Computed values

Calculations on PF3 [Ama2] (-1.5% biaxial strain in the (100) plane) with rev-vdW-DF2 (remark: doubtful) yield a directional harmonic mean hole mass ⟨1/m_h*⟩⁻¹ of 6.026 m0.
With BEEF-vdW, we obtain for Zn8SeTe7 [Pmm2, No. 25] (remark: doubtful: it includes the strain energy of another functional's geometry) a formation energy from the elements of -0.49 eV/atom.
Calculations on K2Li2MoO4 [C2/m, No. 12] with DFT-PBEsol yield a lowest zone-centre optic mode frequency (negative when imaginary) of 109.2 cm⁻¹.
Calculations on C15 ZrFe2 with DFT-PBEsol yield a volume of 13.8 Å^3/atom. As measured, it has a volume of 14.83 Å³/atom (diffraction).
Calculations on Cd3HgS4 [R3m, No. 160] (under biaxial strain of +1% in the (11-20) plane) with DFT-HSE06 yield a theoretical minimum vertical band gap of 1.406 eV and a median optical excitation energy of 6.417 eV.
Calculations on YbNiIn2 [Cmcm] with rMS-RPBEl yield a N(E) within ~0.2 eV of E_F of 0.433 states/eV per atom.
Calculations on Ni5Si2 [C2/c] with DFT-r2SCAN yield a d_avg (Ni site to first-shell neighbours) of 2.384 Å.
With PET-MAD-S 1.6 (machine-learned potential), we obtain for TaNb4W5 [P4/mmm] (remark: without LO-TO splitting) a maximum zone-center phonon frequency (no LO-TO splitting) of 226 cm⁻¹.
Calculations on Sr4Ca4Mg3Ag [P1, No. 1] (under 2 GPa pressure) with DFT-PBEsol (remark: doubtful: the cells may differ in a second way, such as a distortion that only some of them made, so their differences needn't come from the stated change) yield a volume of 33.4 Å^3/atom.
With DFT-HSE06, we obtain for La2BiAs [P4/mmm, No. 123] a formation energy from the elements of -1.50 eV/atom.
Calculations on Cu2AlBS4 [P1, No. 1] with DFT-r2SCAN yield a formation energy from the elements of -0.65 eV/atom.
With DFT-PBEsol, we obtain for B6NP5 [Pmm2, No. 25] (under biaxial strain of -1.5% in the (001) plane) an onset energy of strong light absorption (abs. coeff. 10/μm) of 3.442 eV, an optical reflectivity at a wavelength of 589 nm of 28.87 %, a refractive index at a wavelength of 589 nm of 3.321, an optical constant k at λ = 589 nm of 0.051, a refractive index at a wavelength of 193 nm of 3.328 and an optical constant k at λ = 193 nm of 3.499.
Calculations on K2CdSiTe4 [Fmm2, No. 42] (under biaxial strain of +1.5% in the (010) plane) with DFT-HSE06 yield a theoretical minimum vertical band gap of 1.525 eV, a directional harmonic mean hole mass ⟨1/m_h*⟩⁻¹ of 0.612 m0, a ΔE vs. the undeformed cell of 1.934 meV atom⁻¹ and an average in-plane stress (tensile positive) of 0.602 GPa.
Calculations on ScInS2 [P63/mmc] (+1% biaxial strain in the (10-10) plane, other dimensions held) with MGGAC yield a directional harmonic mean hole mass ⟨1/m_h*⟩⁻¹ of 0.343 m0.
With DFT-PBEsol, we obtain for InFe5S8 [C2/m, No. 12] a volume of 14.7 Å^3/atom.
With r2SCAN+SOC, we obtain for YRh2B2C [I4/mmm] (at 10 GPa) a N(E) within ~0.2 eV of E_F of 0.310 states/eV per atom.
With GFN1-xTB (tight binding), we obtain for gamma-Ti3O5 [C2/c, No. 15] (shear strain of +1.5% between the [010] and [100] directions) a ΔE vs. the undeformed cell of 0.402 meV atom⁻¹ and a tangential stress of 0.914 GPa.
With vdW-DF-cx, we obtain for NbSnS2Se2 [P-3m1, No. 164] (under biaxial strain of +1% in the (0001) plane) a N(E) within ~0.2 eV of E_F of 0.394 states/eV per atom.
Calculations on BaPb2Te3 [P-3m1, No. 164] (under biaxial strain of +1% in the (0001) plane) with rMS-RPBEl yield a CBM effective mass of 0.20 m0.
With MACE-MPA-0 (machine-learned potential), we obtain for Ba3ZnO4 [R-3c] a C44 of 31.30 GPa, a ν_H of 0.298, a longitudinal sound velocity v_l (polycrystalline) of 4.370 km/s, a v_t (polycrystal) of 2.344 km/s and a Debye temperature from elastic constants of 289.8 K.
Calculations on FeAl4 [I4/m, No. 87] with HSE12s yield a volume of 13.8 Å^3/atom.
With r2SCAN+D3(BJ), we obtain for C8H6N2O2Te4 [P-1, No. 2] (under biaxial strain of +2% in the (010) plane) an a-axis lattice constant of 4.271 Å, a cell parameter along the b axis of 6.768 Å, a c-axis length of 11.92 Å, a density of 3.388 g/cc, a mean nearest-neighbour distance of 1.363 Å and a minimum first-shell distance around H of 1.086 Å.
With BLYP, we obtain for Ag2CuPO4 [P1] (remark: doubtful: it includes the strain energy of another functional's geometry) a formation energy from the elements of -1.11 eV/atom.
Calculations on orthorhombic Bi2S3 (uniaxially strained by -2% along [001]) with HSE06+D3(BJ) yield a theoretical minimum vertical band gap of 1.976 eV. Measurements on Bi2S3 (Pnma) find a smallest direct gap of 1.7 eV (electrodeposited film).